Sr₃Al₂O₆ [R3̄m] | r2SCAN+rVV10 | density 4.09 g/cm³ | energy above competing phases 34 meV/atom | cohesive energy 5.99 eV/atom
LiGe₃AsTe₅ (0001) [R3m] | r2SCAN+rVV10 | surface energy 0.42 J/m²
Ga₃AsTeSe₂ [Cm] | r2SCAN+rVV10 | theoretical band gap 0.65 eV
GdScO₂ [R3̄m] | r²SCAN | largest atomic moment 6.89 μB | magnetisation 0.00 T | lead of parallel spins over the best other order -76 meV per magnetic atom
Cu₅Si₂ [C2/m] | r²SCAN | volume 11.7 Å³ per atom
ZrVGe (0 0 1) [I4/mmm], sites: 1 | RPA, on RPBE's structures | adsorption energy of H in the RPA -0.39 eV
ilmenite-type MgSnO3 [R-3] | r2SCAN (on a learned potential's structures, which DFT didn't relax again where its forces were small, with any size correction from that potential's own relaxations) | migration barrier for interstitial Cu along the easiest path 1.127 eV
FeGa2Al6 [P-62m] | r2SCAN, harmonic | lowest optical phonon at Γ (negative if imaginary) by r2SCAN 92 cm⁻¹ | highest phonon at Γ without the LO shift by r2SCAN 332 cm⁻¹ | lowest phonon among the waves that double the cell (negative if imaginary) by r2SCAN 56 cm⁻¹ | most imaginary phonon (negative, or 0 if there is none) by r2SCAN 0 cm⁻¹ | top of the phonon spectrum by r2SCAN 346 cm⁻¹ | mean phonon frequency by r2SCAN 213 cm⁻¹
MgGa₂SiAs₄ [I4̄2m] | r2SCANh | theoretical least direct gap 1.69 eV | theoretical band gap with spin-orbit coupling 1.61 eV | density 4.44 g/cm³ | energy above competing phases 15 meV/atom
Ag2In2TeS3 [C2], (001) surface | r²SCAN | surface energy 0.35 J/m²
ZrSiTe [P4/nmm], (001) surface | rev-vdW-DF2 | work function 4.95 eV
Cd₃SbO₄(BO₃) [Pna2₁] | r²SCAN | density 5.85 g/cm³ | energy above competing phases 127 meV/atom | cohesive energy 4.22 eV/atom
MnCoGa [I4mm], plane: (1 1 0), along: 3 -3 1 | r²SCAN | ideal shear strength 7.1 GPa | shear strain at the peak stress 22 %
Fe5Ni6Si [Pmmm] | r²SCAN | shear modulus 86 GPa | Young's modulus 225 GPa
MgSn₂O₃ [Pnma] | r²SCAN | electronic permittivity by r2SCAN 6.44
FeB-type HfB [Pnma], dilute Mg solute | r²SCAN | heat of solution of Mg on Hf's site 2.16 eV | heat of solution of Mg on Hf's site at saturation 2.18 eV | change of volume by one atom of Mg on Hf's site -1.4 Å³
Sb₂Te₃ [C2/m] | r2SCAN+rVV10 | bulk modulus 22 GPa [experiment: Sb2Te3 (alpha, rhombohedral, R-3m): bulk modulus 36.1 GPa (powder, equation of state from earlier experiments)]
PrZrO2N [P21/c] | HSE | formation energy -2.82 eV per atom
Sc₈Ga₇IrF₄₈ [R3̄], spin-unpolarized | r2SCAN+U | formation energy -3.51 eV per atom
SnGeO₄ [P2₁/c] | DD-r2SCANH with spin-orbit coupling | theoretical band gap 4.18 eV
Rh₁₆Pt₇Ge (0 2 1) [Cm] | r²SCAN | surface energy 2.32 J/m²
HfNi₆Si₄ (0001) [R3̄m] | r²SCAN | work function 5.22 eV
Ag₂MgGeS₄ [I4̄] | HSE | theoretical band gap 2.43 eV
Ti6Ga2C [P-3m1] | r²SCAN | mean surface energy of the equilibrium shape 1.92 J/m² | share of the equilibrium shape on its main form of face 34 % | flatness of the equilibrium shape 1 | elongation of the equilibrium shape 1.08 | sphericity of the equilibrium shape 0.94 | formation energy of a 5 nm particle -0.301 eV per atom